Simulation summary

| Crystal | Symmetry | Method | Remark | Result | experimental value |
|---|---|---|---|---|---|
| perovskite TiYO3 | Pnma, No. 62 | PBE0 | without LO-TO splitting | highest zone-center phonon frequency 679 cm-1 | highest zone-centre phonon 650 cm⁻¹ (single crystal, 80 K, polarized Raman scattering) |
| CaI2 | P-3m1, No. 164 | revTPSS | it relaxed far from the starting structure | volume 51.8 Å³/atom | - |
| Sn2P2S6 | Pc, No. 7 | PBE+D3 | - | volume 22.0 Å³/atom | volume 22.86 Å³/atom (diffraction) |
| chalcopyrite CdSiAs2 | - | PBEsol | - | formation energy -0.11 eV/atom | formation enthalpy -74.5 kJ/mol |